Simulation summary

DFT (LDA) gives SrCu2Se2 [I4/mmm] a V/N of 18.8 Å3/atom.
rigid-ion Morse (force field) gives antifluorite lithia (+1.5% shear strain between [001] and [110]) a lowest optical phonon frequency at Γ (imaginary shown as negative) of 483.2 cm-1.
Measurements on unstrained GeTe (R3m) find an optical gap of 0.8 eV (crystalline, approximate absorption edge, probably Burstein-shifted above the true gap). HSE06@PBE predicts that rhombohedral germanium monotelluride (+1.6% biaxial strain in the (0001) plane) has a computed bandgap energy of 0.88 eV.
Experimentally, KI (Fm-3m) has a volume of 44.09 Å³/atom (diffraction). DFT-PBEsol predicts that KI [Pm-3m] has a V/N of 37.9 Å3/atom.